Computed values

[DFT-r2SCAN] SbBO4 in No. 141, temperature: 300: largest eigenvalue of κ_lat (r2SCAN, phonon BTE, T = 300 K) = 28.28 W/m-K, mean κ_lat at 300 K with no phonon–isotope scattering (r2SCAN phonon BTE) = 24.41 W/m-K, 4-phonon to total scattering rate ratio for heat-carrying modes (phonon BTE, r2SCAN, 300 K) = 2.8 %, r2SCAN BTE mean free path Λ50 at 50% thermal conductivity accumulation at 300 K = 73.7 nm, r2SCAN phonon thermal conductivity in the a direction at 300 K from Boltzmann transport theory = 22.18 W/m-K, lattice thermal cond. κ_latt ∥ b (T = 300 K, r2SCAN, Boltzmann eq.) = 22.18 W/m-K
[DFT-r2SCAN] Cu2AuGa8 in P4/mmm: root mean square Fermi velocity = 10.51 10⁵ m/s, plasma energy along the a direction = 7.09 eV, plasma frequency along the b axis = 7.09 eV, c-axis plasma frequency = 6.80 eV
[DFT-r2SCAN] bismuth tungsten oxide (Bi2WO6) in No. 60: atomic volume = 14.0 A^3/atom [lab value: Bi2WO6 (Pca21): volume = 13.53 Å³/atom (296 K, diffraction)]
[DFT-r2SCAN] Nb4WSi3 in I4/mcm, (112) surface: surface energy σ = 2.56 J/m^2
[r2SCAN+rVV10 with the gap of HSE06, with independent particles] lutetium zirconium sulfide (Lu2ZrS5) in No. 15: largest principal static electronic refractive index n(0) = 2.65, single-oscillator energy E0 = 5.0 eV
[r2SCAN+U] MgFeTi4O10 in Amm2: largest atomic magnetic moment = 3.40 μ_B, Js = 0.00 T, energy gain of the FM state over the most stable alternative spin configuration = -12 meV per magnetic atom
[DFT-r2SCAN] NaSc2B2O2 in No. 166, (0001)-oriented surface: work function Φ = 2.60 eV
[HSE06+D3] Mo2SeS3 in P3m1: calculated minimum direct energy gap = 1.85 eV, calculated band gap with SOC = 1.13 eV, density = 5.92 g/cm³, formation energy ΔEcp relative to the most competing phases = 7 meV per atom [lab value: Mo2SeS3 (alloy, P63/mmc): optical gap = 1.79 eV (1 layer, photoluminescence)]
[DFT-HSE06] VFeCoBe intermetallic in No. 216: calculated band-gap energy = 1.21 eV
[DFT-r2SCAN] tin antimonide (Sn5Sb6) in No. 166: root mean square Fermi velocity = 9.65 10⁵ m/s, plasma energy along the a direction = 5.84 eV, plasma frequency along the b axis = 5.84 eV, c-axis plasma frequency = 4.52 eV
[DFT-r2SCAN] titanium tin oxide (TiSn3O6) in No. 146: shear modulus = 21 GPa, Young's modulus (Y) = 51 GPa
[r2SCAN+rVV10] tungsten selenide (WSe2) in No. 186: density = 9.14 g/cm³, formation energy ΔEcp relative to the most competing phases = -613 meV per atom, E_coh = 5.21 eV/atom [lab value: WSe2 (P63/mmc): density = 9.32 g/cm³, cohesive energy = 5.13 eV per atom (heats of formation)]
[DFT-r2SCAN] half-Heusler LuPtSb in F-43m, (110) surface: surface energy σ = 1.31 J/m^2
[DFT-r2SCAN] lithium oxide (Li11O6) in No. 194: bulk modulus B0 = 84 GPa
[r2SCAN+rVV10] Ca2Bi2Te2S3 in No. 164: density = 5.60 g/cm³, formation energy ΔEcp relative to the most competing phases = 29 meV per atom, E_coh = 3.90 eV/atom
[r2SCAN+rVV10] (OF2)(SF6) in No. 1: bulk modulus B0 = 10 GPa
[r2SCAN+rVV10] Ta2AsTe in P-6m2: density = 12.25 g/cm³, formation energy ΔEcp relative to the most competing phases = 260 meV per atom, E_coh = 5.82 eV/atom, D(EF) = 0.56 per eV per atom
[DFT-r2SCAN] yttrium cobalt oxide (YCo3O6) in No. 62: net spin moment = 0.00 μB/atom
[DFT-r2SCAN] Be2SiO4 in No. 121: shear modulus = 103 GPa, Young's modulus (Y) = 253 GPa [lab value: Be2SiO4 (phenacite, R-3): shear modulus = 98.9 GPa (single crystal, 298 K, isotropic average)]
[r2SCAN, quasi-harmonic to first order] Tm2BeB3C2 in No. 26: αV/3 at 300 K (r2SCAN) = 6.5 ppm/K, average Grüneisen parameter at 300 K (r2SCAN) = 1.29, thermal pressure coefficient αK_T at 300 K calculated with r²SCAN = 3.24 MPa/K, axial thermal expansivity along a at T = 300 K from r²SCAN = 11.8 ppm/K, r2SCAN b-axis CTE at 300 K = 2.2 ppm/K, axial thermal expansivity (1/c)(dc/dT) at 300 K from the r2SCAN meta-GGA = 5.7 ppm/K
[DFT-r2SCAN] zinc beryllium telluride (ZnBeTe2) in No. 122, (110)-oriented surface: surface energy σ = 0.37 J/m^2
[DFT-r2SCAN] Ca2Y6SbSe7 in No. 225, (100)-oriented surface: surface energy σ = 0.55 J/m^2
[TASK] sodium copper titanium selenide (Na2Cu2TiSe4) in No. 132: calculated energy difference ΔEg between the smallest direct and fundamental band gaps in TASK = 0.00 eV
[DFT-r2SCAN] chromium technetium carbide (Cr3Tc2C4) in No. 194, (10-13)-oriented surface, spin-paired calculation: work function Φ = 4.77 eV